First-principles data

DFT-PBEsol predicts that BaO4Y2 [Cmcm] has a static dielectric constant of 19.9.
DFT-PBEsol gives HgMgS5Zn3 [R3m] (cell parameters taken from CdHgZn3S5) (remark: doubtful) a static dielectric constant of 10.7.
DFT-r2SCAN predicts that BrF2K3 [Immm] (uniaxially strained by +1.5% along [100]) has a static dielectric constant of 5.3.
DFT-r2SCAN gives CoH6Lu [R-3m] (+1.5% biaxial strain parallel to (0001)) a static dielectric constant of 54.7.
DFT-r2SCAN predicts that BaCdO6Pt2 [Amm2] has a static dielectric constant of 16.5.
DFT-PBEsol gives B5N4Sb [I-4] a static dielectric constant of 10.1.
BLYP+D3(BJ) predicts that zinc blende SZn has a static dielectric constant of 8.9. When SZn (F-43m) is measured, the static permittivity is 8.9 (300 K, oscillator fit to infrared reflectivity).
DFT-PBEsol gives CaFe2O4-type In2O4Sr (+0.8% biaxial strain parallel to (001)) a static dielectric constant of 15.2. Experiment gives unstrained In2O4Sr (Pnma) a static permittivity of 12.3 (polycrystal, 96.5% dense, microwave dielectric measurement).
DFT-PBEsol gives Ba2O5Y2 [C2/m] a static dielectric constant of 17.4.
DFT-PBEsol predicts that Ba4S7SeSn2 [P1] has a static dielectric constant of 13.4.
DFT-r2SCAN gives At2KNaO6 [R3] a static dielectric constant of 14.8.
DFT-r2SCAN gives Br2Cs2I4S [I4/mmm] (remark: doubtful) a static dielectric constant of 9.9.
DFT-PBEsol predicts that Se2TlY [P63/mmc] (+1% biaxial strain parallel to (0001)) has a static dielectric constant of 21.9.
DFT-PBEsol gives Al5InP6 [R3] a static dielectric constant of 11.1.
DFT-PBEsol predicts that BGaLi2Te4 [I-4] has a static dielectric constant of 9.9.
DFT-PBEsol gives AuO6ScSr2 [Fm-3m] (cell parameters taken from Ba2ScAuO6) (remark: doubtful: two programs disagree under PBEsol) a static dielectric constant of 64.4.
DFT-PBEsol gives AlNaS2 [R-3m] a static dielectric constant of 11.6.
DFT-r2SCAN predicts that CN4Si2 [Aea2] ([001]–[100] shear strain: +1.5%) has a static dielectric constant of 6.3.
DFT-r2SCAN predicts that I4Li2Pb [C2/m] has a static dielectric constant of 10.4.
DFT-r2SCAN gives Cs3FH2 [Immm] a static dielectric constant of 9.0.
r2SCAN+D4 predicts that CaMgN4Si2 [I-4] has a static dielectric constant of 11.5.
DFT-r2SCAN gives HgMg3SeTe3 [R3m] a static dielectric constant of 10.6.
DFT-r2SCAN gives ClHKNaO [Pm] a static dielectric constant of 6.0.
DFT-PBEsol predicts that InGaSTe2 [Cc] (remark: doubtful) has a static dielectric constant of 13.4.